According to HSE06+D3(BJ), PtTa₂Te₆ (platinum tantalum telluride) in C2/m, no. 12 (P = 0.5 GPa) has a computed band-gap energy of 0.0 eV.
According to optB88-vdW, CdO (cadmium oxide) in Fm-3m, no. 225 (-4.5% strain applied along the [001] axis) has a computed band-gap energy of 0.0 eV. Experimentally, unstrained CdO (Fm-3m) has a band gap of 0.84 eV (100 K, thermoreflectance).
At the DFT (LDA) level, CaZn₂O₃ (calcium zinc oxide) in P3m1, no. 156 (P = 6 GPa) shows a computed band-gap energy of 1.3 eV.
At the DFT-HSE06 level, Cd₄ZnS₄Se in R3m, no. 160 shows a computed band-gap energy of 2.1 eV.
At the SOGGA level, KAlTe₂ (potassium aluminum telluride) in P4₂/m, no. 84 ((001) biaxial strain, ε = +3%) shows a computed band-gap energy of 1.9 eV.
According to PBEsol+DMFT, FeIn4 in Im-3m has a computed band-gap energy of 0.0 eV.
According to DFT-r2SCAN, YBa2Ag3O6 in P4/mmm (at 8 GPa) has a computed band-gap energy of 0.0 eV.
According to MS-PBEl, Heusler MnCo2Si in Fm-3m (-2% biaxial strain in the (111) plane) has a computed band-gap energy of 0.0 eV. In the lab, unstrained MnCo2Si (full-Heusler, Fm-3m) shows a band gap of 0 eV (metallic, no gap).
According to HSE06+D3(BJ), TiPt2S5Se in Cm (+0.75% uniaxial strain along [100]) has a computed band-gap energy of 1.4 eV.
According to DFT (LDA), the Ca-Mg-Au-Ga compound Ca₂MgAu₄Ga₃ in P-4m2, no. 115 has a computed band-gap energy of 0.0 eV.
According to DFT-r2SCAN, Ag₃AuSb₄Te₄ in P-1, no. 2 (ordered P-1 structure with 50% unlike-atom pairs) has a computed band-gap energy of 0.0 eV.
At the r2SCAN+D3(BJ) level, La₃Ru₂Si₃ (lanthanum ruthenium silicide) in C2/m, no. 12 shows a computed band-gap energy of 0.0 eV.
According to rev-vdW-DF2, TaWS₃Se in R3m, no. 160 has a computed band-gap energy of 0.0 eV.
According to EV93, La4SiGeBr4 in P2/m has a computed band-gap energy of 0.6 eV.
According to DFT-PBEsol, CaNi3Si2 in P6/mmm (-2% biaxial strain in the (10-10) plane) has a computed band-gap energy of 0.0 eV.
At the TASK level, Sr₂CrTaO₆ (strontium chromium tantalum oxide) in P4/mbm, no. 127 (alternating spin-up and spin-down (100) planes) shows a computed band-gap energy of 1.0 eV.
According to DFT-PBEsol, Cr3Si-type V₃Ge (+1.5% strain along the [110] axis, no transverse cell relaxation) has a computed band-gap energy of 0.0 eV. In the lab, unstrained V3Ge (A15, Pm-3n) shows a band gap of 0 eV (a metal, no gap).
At the rMS-RPBEl level, Li₂MgY₃S₆ (lithium magnesium yttrium sulfide) in C2/m, no. 12 shows a computed band-gap energy of 0.0 eV.
According to DFT-r2SCAN, the Cu-In-Sn compound Cu₆InSn in P-6m2, no. 187 ((0001) biaxial strain, ε = -1.5%) has a computed band-gap energy of 0.0 eV.
At the WC level, cubic titanium disulfide in Fd-3m, no. 227 shows a computed band-gap energy of 0.0 eV. In experiments on TiS2 (CdI2 type, P-3m1), the band gap is 0.3 eV (single crystal).
At the PBE0 level, Cs₂Sr₂PAs in P4mm, no. 99 ((001) biaxial strain, ε = -0.75%) shows a computed band-gap energy of 2.5 eV.
According to HSE06+D3, Bi2Te3 in C2 has a computed band-gap energy of 0.8 eV. Experiment gives Bi2Te3 (trigonal, R-3m) a band gap of 0.13 eV.
According to rev-vdW-DF2, TiS₃ (titanium trisulfide) in P2₁/m, no. 11 (sheared by +3% between the [010] and [001] axes) has a computed band-gap energy of 0.3 eV. Experiment gives unstrained TiS3 (P21/m) a band gap of 1.3 eV.
At the DFT-HSE06 level, InAlB₂P₄ in P3m1, no. 156 shows a computed band-gap energy of 0.5 eV.
According to DFT-HSE06, RuCoNiCu₂Al₅ in Amm2, no. 38 has a computed band-gap energy of 0.0 eV.
At the DFT-HSE06 level, W₂TiMoS₈ (tungsten titanium molybdenum sulfide) in P3m1, no. 156 shows a computed band-gap energy of 0.0 eV.
At the HISS level, macedonite (lead titanate) (sheared by +1.5% between the [110] and [001] axes) shows a computed band-gap energy of 3.8 eV.
At the mBJ level, SnO₂ (tin dioxide) in P6₂22, no. 180 shows a computed band-gap energy of 4.1 eV. Measurements on SnO2 (P42/mnm) find a band gap of 3.7 eV (n-type).
According to DFT-r2SCAN, Hg₃PbS₂Se₂ in Cmm2, no. 35 has a computed band-gap energy of 0.6 eV.
At the HSEsol level, the Mo-Co compound Mo₂Co in I4/mcm, no. 140 (-0.75% strain applied along the [110] axis) shows a computed band-gap energy of 0.0 eV.
At the MS1 level, Ni2BrCl3 in P-1 (P-1 order with 43% unlike pairs) shows a computed band-gap energy of 0.5 eV.
According to DFT-r2SCAN, Ba₂Zn₂Se₃S in C2/m, no. 12 has a computed band-gap energy of 2.3 eV.